RbGd2Ag3Te5 (Cmcm): theory against experiment

Volume. Calculations give 31.72 Å³/atom with PBE+U and 30.42 Å³/atom with r2SCAN+rVV10. Experiment gives 30.57 Å³/atom (293 K, diffraction).